First-principles data

Q: What does optB88-vdW give for brownmillerite Ca2Fe2O5?
A: The energy of formation is -2.4 eV per atom.
Experiment gives it a formation enthalpy of -2130.1 kJ/mol (298 K).

Q: What does HSEsol give for B6Ca10Ge16O51 (space group Pba2)?
A: The theoretical band gap is 5.1 eV.

Q: What does r2SCAN+D3 give for K2Hg(CN)4 (space group Fd-3m)?
A: The elastic constant C33 is 22.8 GPa, the elastic constant C44 is 1.7 GPa and the elastic constant C66 is 1.7 GPa.

Task: estimate the HSE06+D3 result for AlB2-type B2Y.
Answer: energy of formation -0.7 eV per atom

Q: What does HSE06+D3 give for orthorhombic FeHoO3?
A: The static permittivity is 24.

Task: estimate the PBE+D3 result for Cs2AgBiCl6 double perovskite (space group Fm-3m).
Answer: volume 32 Å³ per atom
When it is measured, the volume is 31.43 Å³/atom (293 K, diffraction).

Q: What does PBE+U give for 6H-B Ba3NiO9Sb2 (remark: in its own antiferromagnetic order)?
A: The net moment is 0.0 μB per atom.

Task: estimate the SCAN result for CeRhIn5 (space group P4/mmm) (remark: in its own antiferromagnetic order).
Answer: net moment 0.0 μB per atom

Q: What does r2SCAN0 give for α-MoO3 (space group Pnma) (remark: without LO-TO splitting)?
A: The top optical phonon is 1124 cm⁻¹.
In experiments on it, the highest zone-centre phonon is 994 cm⁻¹ (orthorhombic alpha, powder, micro-Raman).

Task: estimate the G₀W₀@HSE06 result for galena (PbS) (space group Fm-3m) (on the r2SCAN+rVV10 structure).
Answer: theoretical band gap 1.0 eV
Measurements on it find a band gap of 0.41 eV (bulk).

Q: What does PBE give for GdRh (space group Pm-3m)?
A: The lattice constant a is 3.463 Å.
Measurements on it find a = 3.44 Å (CsCl type).

Q: What does r2SCAN give for CCsNS (space group Pnma)?
A: The theoretical band gap is 4.8 eV.

Task: estimate the revPBE result for CdCsTe3Tm (space group Cmcm) (remark: 4f levels left out).
Answer: theoretical least direct gap 1.67 eV
Experimentally, it has a band gap of 2.01 eV (orthorhombic).

Q: What does revTPSS give for zinc-blende SZn (space group F-43m)?
A: The longitudinal speed of sound is 5.29 km/s, the transverse speed of sound is 2.77 km/s and the Debye temperature is 337 K.
In experiments on SZn (F-43m), the longitudinal speed of sound is 5.51 km/s (β), the transverse speed of sound is 2.56 km/s (sphalerite) and the Debye temperature is 341 K (sphalerite, 0 K).

Task: estimate the r2SCAN0 result for Ta4AlC3 (space group P63/mmc).
Answer: isotropic shear modulus 168 GPa, isotropic Young's modulus 416 GPa, isotropic Poisson's ratio 0.241, elastic constant C11 525 GPa, elastic constant C12 159 GPa and elastic constant C13 138 GPa
Measurements on Ta4AlC3 (P63/mmc) find a shear modulus of 132 GPa, a Young's modulus of 324 GPa (β, 413 MAX phase) and a Poisson's ratio of 0.23 (β).

Task: estimate the revPBE+D3 result for zircon-type O4PTb.
Answer: lattice constant a 6.940 Å and lattice constant c 6.079 Å
In the lab, it shows a = 6.94, c = 6.068 Å (tetragonal).